Sc2Fe3Si in No. 194 by r2SCAN+DMFT at 600 K with a fixed double counting, paramagnetic, with an assumed rate for phonons => ρ(T = 600 K) calculated within DMFT 133 μΩ-cm
zinc silicate-III in No. 62 by r2SCAN => calculated E_gap 3.36 eV; vs experiment: Zn2SiO4 (willemite, R-3): band gap 5.4 eV
SmRhSn in No. 189 by r2SCAN => median-to-maximum ratio of the plasma frequencies along the three principal axes 0.64, flat-surface absorptance averaged over the solar spectrum 49 %, T_vis (daylight, 10 nm thick film) 21 %, Q_LSP (−ε′/ε″) at 633 nm 0.00, reflectance at 633 nm 49 %, polarization-dependent reflectance difference (633 nm) 4 points
MgScAlO4 in No. 160, temperature: 300 by HSE06 => κL along c at 300 K (HSE06, phonon BTE) 19.39 W/mK; vs experiment: MgScAlO4 (R-3m): thermal conductivity 4.2 W/(m K) (295 K, laser flash)
beta-NaFeO2-type zinc germanium nitride, temperature: 300, grain: 20 by Boltzmann equation in PET-MAD, on a structure that the potential relaxed and DFT didn't => off-diagonal share of the lattice thermal conductivity at 300 K in an MLIP-based BTE calculation 0.34 %, τ_4ph⁻¹/τ_tot⁻¹ for heat-carrying phonons at T = 300 K (machine-learned potential, Boltzmann equation) 3.4 %, cutoff MFP giving half of the total lattice thermal conductivity at 300 K by the BTE with a machine-learned force field 464.5 nm, κph(300 K) along a from Boltzmann transport with a machine-learned force field 68.28 W/mK, κph,b (300 K, MLIP + BTE) 64.12 W/mK, c-axis κ_lat at 300 K from Boltzmann transport with a machine-learned force field 73.65 W/mK
MgHg4Te5 in I-4m2 by r2SCAN => compression modulus 39 GPa
PtCuGa4 in No. 123 by r2SCAN => total magnetic moment per atom 0.00 μB per atom
ScInTe3 in Cmc21 by G0W0@r2SCAN => calculated Eg,dir − Eg (G0W0, no excitonic effects) 0.09 eV
Mg2Te3O8 in C2/c by r2SCAN => volume per atom 14.6 Å3/atom
tetradymite-type Bi2Te2Se in R-3m by r2SCAN => volume per atom 34.5 Å3/atom
Pd13Te2 in No. 2 by r2SCAN, intrinsic part, bands filled at 300 K => unconventional spin Hall conductivity (r²SCAN, spin polarisation along the spin flow) 138 ħ/e S/cm, intrinsic spin Hall conductivity calculated with r²SCAN 568 ħ/e S/cm
AlSiTe in R-3m by r2SCAN with the gap of HSE06, with independent particles => film k at 193 nm 2.80, Re(ñ) of the film at 193 nm 1.30
Cr2TiTe4 in No. 12, (20-1) slab by r2SCAN => WF 4.68 eV
KCrSnS4 in No. 6 by HSE06 => calculated lowest direct bandgap 2.36 eV
BaLaGaO4 in No. 19 by HSE06 => calculated E_gap 5.66 eV
Ca2BN in No. 62 by r2SCAN => E_form -0.66 eV atom⁻¹